First-principles data

compound; symmetry; case; method; remark; result; measured
Ag2 Bi1 O3; Pnn2; Zn atom occupying an Ag lattice site (3-fold site), 1 in 8; PBEsol; doubtful: the moment doesn't fit the electron count, so bands are partly filled on this k-mesh; "theoretical largest Eg near the Fermi energy 1.046 eV; theoretical occupied-unoccupied gap 0.000 eV"; undoped Ag2 Bi1 O3 (orthorhombic Pnn2): band gap 1.25 eV (ceramic, spectroscopic ellipsometry)
cobalt(II) fluorosulfate; P-3; -; HSE06; -; "theoretical largest Eg near the Fermi energy 4.891 eV; theoretical occupied-unoccupied gap 4.891 eV; maximum atom-resolved spin moment 2.732 Bohr magnetons"; -
CdGa2Se2Te2; C2; neutral Te-on-Se antisite, 35-atom cell; r2SCAN; -; "theoretical largest Eg near the Fermi energy 1.557 eV; theoretical occupied-unoccupied gap 1.557 eV"; -
zinc-blende SiGe; F-43m; Rh substituting for Si, 1 in 16; RS-DDH; -; "theoretical largest Eg near the Fermi energy 0.490 eV; theoretical occupied-unoccupied gap 0.000 eV"; Si0.5Ge0.5 (alloy, amorphous): optical gap 1.45 eV (film, hydrogenated a-Si,Ge:H, about 50 at.% Ge, glow discharge, Tauc plot)
Ba2 S8 Sn3; C2/m; neutral S vacancy (site 1 of 3), 26-atom cell; B3PW91; -; "theoretical largest Eg near the Fermi energy 1.866 eV; theoretical occupied-unoccupied gap 1.866 eV"; -
Cd1 S1 Se2 Zn2; I-4m2; neutral Zn on the Cd site, 30-atom cell; HSE06; -; "theoretical largest Eg near the Fermi energy 2.173 eV; theoretical occupied-unoccupied gap 2.173 eV"; -
Mg1 S7 Zn6; R3m; -; PBE0-1/3; -; "theoretical largest Eg near the Fermi energy 4.784 eV; theoretical occupied-unoccupied gap 4.784 eV"; -
As3 Be4 Rb1; P4/mmm; -; r2SCAN; -; "theoretical largest Eg near the Fermi energy 0.853 eV; theoretical occupied-unoccupied gap 0.853 eV"; -